Calculated properties

Ba3Lu4O9 [R3], +1.5% uniaxial strain along [1-100], other dimensions held
functional: DD-r2SCANH
computed minimum direct band gap: 6.002 eV
experiment: unstrained Ba3Lu4O9 (R3): band gap = 5.64 eV (powder, diffuse reflectance)

Mg2SO [Cmmm]
functional: WC
computed minimum direct band gap: 2.014 eV

lithium gallium oxide LiGaO2 [I41/amd, no. 141]
functional: GW (G₀W₀@r2SCAN)
computed minimum direct band gap: 6.142 eV
experiment: LiGaO2 (Pna21): band gap = 5.6 eV (powder, optical band gap)

InB3N4 [P-43m, no. 215], (111) biaxial strain, ε = +1%
functional: SCAN
computed minimum direct band gap: 3.743 eV

CdZn3O4 [Amm2]
functional: GGA-PBEsol
computed minimum direct band gap: 0.281 eV
experiment: CdZn3O4 (alloy, P63mc): band gap = 2.46 eV (film, near-band-edge luminescence)

In2Ga2PAs3 [P3m1, no. 156]
functional: r2SCAN+rVV10+SOC
remark: doubtful: the gap is so narrow that the bands may be crossed or inverted
computed minimum direct band gap: 0.103 eV

In3GaP3As [Pm, no. 6], (001) biaxial strain, ε = -2.25%
functional: SCAN
computed minimum direct band gap: 0.752 eV

MgGa2S3Se [P1, no. 1], lattice fixed to that of CdGa2S3Se
functional: r2SCANh
computed minimum direct band gap: 3.603 eV

sodium lanthanum zirconium oxide NaLaZrO4 [P4/nmm, no. 129]
functional: HSE
computed minimum direct band gap: 5.020 eV

SrGa2O4 [P21]
functional: HSE
computed minimum direct band gap: 4.811 eV
hole effective mass (harmonic mean over directions): 1.574 m₀
GH: 38.98 GPa
Hill-averaged Young's modulus: 98.22 GPa
Poisson's ratio (Hill): 0.260
longitudinal wave speed cL in a polycrystal: 5.048 km/s

copper zinc oxide Cu2ZnO4 [I41/amd, no. 141]
functional: r²SCAN
computed minimum direct band gap: 0.832 eV

CdHgZn5S7 [R3m]
functional: HSE
computed minimum direct band gap: 1.959 eV
hole effective mass (harmonic mean over directions): 0.566 m₀

scandium aluminum nitride Sc2AlN3 [I4/mmm, no. 139]
functional: HSE
computed minimum direct band gap: 1.465 eV

RbCdClBr2 [P21/m, no. 11], (001) biaxial strain, ε = -1.5%
functional: HISS
computed minimum direct band gap: 4.925 eV

Li2CuP [F-43m], on the lattice of Li2CuAs
functional: r2SCAN+D4
computed minimum direct band gap: 1.423 eV

lead cadmium tin sulfide PbCdSnS3 [P3m1, no. 156], (0001) biaxial strain, ε = -1.5%
functional: HSE
computed minimum direct band gap: 0.972 eV
strain energy per atom: 3.391 meV/atom
avg. in-plane stress (+ = tension): -1.539 GPa

InGaAl3N5 [R3m], +3% biaxial strain in the (0001) plane
functional: CAM-B3LYP
remark: doubtful: the k-mesh, or the interpolation on it, may be too coarse
computed minimum direct band gap: 6.258 eV

rubidium gallium hydride RbGaH4 [F-43m, no. 216], lattice fixed to that of CsGaH4
functional: HISS
computed minimum direct band gap: 6.672 eV

Ba4H4At3I [I4mm, no. 107]
functional: r2SCAN+SOC
computed minimum direct band gap: 2.719 eV

RbPBr6 [C2/m], +1.5% biaxial strain in the (001) plane
functional: HSE
computed minimum direct band gap: 1.739 eV
strain energy per atom: 0.291 meV/atom
avg. in-plane stress (+ = tension): 0.071 GPa

chalcostibite CuSbS2, -2.4% strain applied along the [010] axis
functional: TASK
computed minimum direct band gap: 1.554 eV
experiment: unstrained CuSbS2 (Pnma): smallest direct gap = 1.45 eV (powder, diffuse reflectance)

tin silicide Sn3Si5 [I-42m, no. 121]
functional: HSE
computed minimum direct band gap: 1.147 eV
hole effective mass (harmonic mean over directions): 0.163 m₀
GH: 48.09 GPa
Hill-averaged Young's modulus: 118.1 GPa
elastic tensor component C11: 119.9 GPa
elastic tensor component C12: 47.99 GPa

indium gallium aluminum oxide InGa2AlO6 [R-3, no. 148], +1.5% biaxial strain in (0001), no Poisson relaxation
functional: DD-RSH-CAM
computed minimum direct band gap: 5.740 eV

silver tin lead bromide Ag2SnPbBr6 [Cm, no. 8]
functional: HSE
computed minimum direct band gap: 3.650 eV